Simulation summary

r²SCAN+rVV10 run on SrY2O4(100) surface [Fd-3m] (remark: perhaps lowered by a distortion) finished: surface formation energy = 1.9 J/m^2
r²SCAN+rVV10 run on WSb2O6 [C2/m] finished: volume per atom = 14 A^3/atom; vs experiment: WSb2O6 (P-1): volume 14.04 Å³/atom (295 K, diffraction)
LDA run on ordered Hf2Ga0.5Al0.5C [P-6m2] finished: crystal density = 11.03 g/cm^3, decomposition energy ΔE_d (compound minus competing phases) = 13 meV per atom, electronic DOS g(E_F) = 0.28 per eV per atom
a hydrogen-like model (on r²SCAN+rVV10's band mass) run on Hg3SeS2 [Cc], F_i (remark: a hydrogen-like estimate) finished: depth of the donor charge transition level from the CBM = 0.00 eV, depth of the deepest CTL from the closest band edge = 0.00 eV
r²SCAN run on Hf2GaC [P6_3/mmc], O_i finished: O binding energy (one added atom) = 3.35 eV, volume change on inserting one O atom = 9.8 Å^3, difference in total cell magnetic moment (with minus without one interstitial O atom) = 0.00 μB
r²SCAN run on Hf2SnC MAX phase(0001) surface finished: surface formation energy = 1.9 J/m^2
r²SCAN+U run on Li5Ni3Sn2O10 [P1] finished: heat of formation = -1.8 eV per atom
r²SCAN run on CaPb3Te4 [Pm-3m] finished: net spin moment = 0.0 μB/atom
the study of a defect in DD-RSH-CAM (with r²SCAN's lattice and size correction) run on Mg2AsN3 [Cmc2_1], F_i finished: donor level below the CBM (DD-RSH-CAM) = 3.78 eV, DD-RSH-CAM acceptor ionisation energy of the defect, measured from the valence band edge = 1.90 eV, DD-RSH-CAM depth of the defect's deepest level from the nearer band edge = 1.90 eV
GGA-PBEsol run on Nb2CH2 [P-3m1] finished: crystal density = 7.30 g/cm^3, decomposition energy ΔE_d (compound minus competing phases) = -29 meV per atom, electronic DOS g(E_F) = 0.36 per eV per atom
r²SCAN run on CaGdAl4 [F-43m] finished: incompressibility = 71 GPa
r²SCAN run on Ni7Ge4 [Imm2] finished: volume per atom = 12 A^3/atom
r²SCAN run on La2NiIr2 [Immm] finished: incompressibility = 117 GPa
r²SCAN run on Rh4Ge [Cmmm] finished: volume per atom = 15 A^3/atom
r²SCAN run on Y3PdSi3 [C2/m] finished: net spin moment = 0.0 μB/atom
r²SCAN run on alpha-Zr(11-21) surface finished: surface formation energy = 1.8 J/m^2; vs experiment: Zr (α (hcp), P63/mmc): mean surface energy 1.9 J/m²